Calculated properties

Task: estimate the r²SCAN+rVV10 result for PdHBr (P3m1).
Answer: mean atomic volume 17.6 Å³ per atom

Q: What does r2SCAN give for BaSn4Te5 (I4/m)?
A: The mean atomic volume is 35.0 Å³ per atom.

Q: What does r²SCAN+rVV10 give for RbZnSb (P63/mmc)?
A: The mean atomic volume is 32.9 Å³ per atom.

Q: What does r2SCAN give for K2SiAs2 (Ibam)?
A: The mean atomic volume is 29.6 Å³ per atom.

In experiments on RbAgSe4 (P212121), the volume is 29.03 Å³/atom (diffraction).
Q: What does r²SCAN+rVV10 give for RbAgSe4 (P212121)?
A: The mean atomic volume is 28.2 Å³ per atom.

Q: What does PBE give for CeCoSi2 (Cmcm)?
A: The mean atomic volume is 16.8 Å³ per atom.

Q: What does r2SCAN give for TaH (P4/mbm) (spin-restricted)?
A: The mean atomic volume is 10.2 Å³ per atom.

Q: What does r2SCAN give for K3Pd2H3 (R-3m)?
A: The mean atomic volume is 19.6 Å³ per atom.

Q: What does r²SCAN+rVV10 give for Y7Ru2Rh4Cl2 (I4/mmm)?
A: The mean atomic volume is 20.3 Å³ per atom.

Q: What does r2SCAN give for FeRuOs4 (P-6m2)?
A: The mean atomic volume is 13.6 Å³ per atom.

When ZrCl2 (R3m) is measured, the volume is 21.33 Å³/atom (diffraction).
Task: estimate the HSE06+D3 result for ZrCl2 (P63/mmc).
Answer: mean atomic volume 20.4 Å³ per atom

Task: estimate the HSE06+D3 result for GaSiSe (R-3m).
Answer: mean atomic volume 22.4 Å³ per atom

Q: What does r²SCAN+rVV10 give for Zn2GeSiAs4 (C2)?
A: The mean atomic volume is 21.7 Å³ per atom.

Task: estimate the r2SCAN result for SrScS2 (R-3m).
Answer: mean atomic volume 21.8 Å³ per atom

In experiments on NaLiCO3 (P1), the volume is 10.78 Å³/atom (295 K, diffraction).
Task: estimate the HSE06+D3 result for NaLiCO3 (P-62m).
Answer: mean atomic volume 10.7 Å³ per atom

Q: What does r²SCAN+rVV10 give for AcGaO (Cmcm)?
A: The mean atomic volume is 23.2 Å³ per atom.

Q: What does r²SCAN+U give for Li2BiCo3O8 (R-3m)?
A: The mean atomic volume is 10.1 Å³ per atom.

Q: What does r²SCAN+rVV10 give for ScGaP2S6 (R3)?
A: The mean atomic volume is 24.6 Å³ per atom.

Q: What does r2SCAN give for 2H-YCuO2 (P63/mmc)?
A: The mean atomic volume is 15.3 Å³ per atom.

In experiments on Bi2S3 (Pnma), the volume is 25.36 Å³/atom (diffraction).
Task: estimate the r²SCAN+D4 result for Bi2S3 (R-3m).
Answer: mean atomic volume 26.4 Å³ per atom

Q: What does r2SCAN give for YPdIn (P-62m)?
A: The mean atomic volume is 21.8 Å³ per atom.

As measured, Cs2MgH4 (Pnma) has a volume of 23.59 Å³/atom (diffraction).
Q: What does r2SCAN give for Cs2MgH4 (C2/m)?
A: The mean atomic volume is 23.7 Å³ per atom.

Task: estimate the r²SCAN+rVV10 result for Hg5As2Br4 (I-4).
Answer: mean atomic volume 32.7 Å³ per atom

Task: estimate the r2SCAN result for Tl2Zr(BO3)2 (R-3m).
Answer: mean atomic volume 14.4 Å³ per atom